DFT results

PET-OMat-S (machine-learned potential) run on O3 Sc1 Y1 in R32 finished: volume = 13 A^3/atom
PBEsol run on Cu1 Ta1 Ti1 W1 in F-43m finished: volume = 15 A^3/atom
PBEsol run on Cd2 Y1 in P6/mmm finished: volume = 23 A^3/atom; vs expt.: Cd2 Y1 (P-3m1): volume 24.09 Å³/atom (diffraction)
HSE06 run on Fe1 Ru1 Sc1 Zr1 in F-43m, -0.75% (001) biaxial strain finished: volume = 16 A^3/atom
r²SCAN run on c-BN finished: volume = 6 A^3/atom; vs expt.: volume 5.91 Å³/atom (diffraction)
HISS run on Mo1 N4 Nb2 Ti1 in Pmm2 finished: volume = 10 A^3/atom
r²SCAN run on Bi1 Cu1 Hf1 S4 in Imma finished: volume = 22 A^3/atom
PET-OMAD-S (machine-learned potential) run on Al6 Co4 Nb1 Ta1 in I4/mmm, -0.5% (100) biaxial strain finished: volume = 13 A^3/atom
r²SCAN run on Al1 Cu2 in Cmc21 finished: volume = 13 A^3/atom
r²SCAN run on Al3 Ga1 V4 Zr4 in Amm2 finished: volume = 18 A^3/atom
r2SCAN+D4 run on sphalerite (ZnS), uniaxial strain ∥ [001]: +1% finished: volume = 19 A^3/atom; vs expt.: unstrained ZnS (F-43m): volume 20.51 Å³/atom (diffraction)
SevenNet-l3i5 (machine-learned potential) run on Co2 Nb1 Rh1 in P4/mmm finished: volume = 13 A^3/atom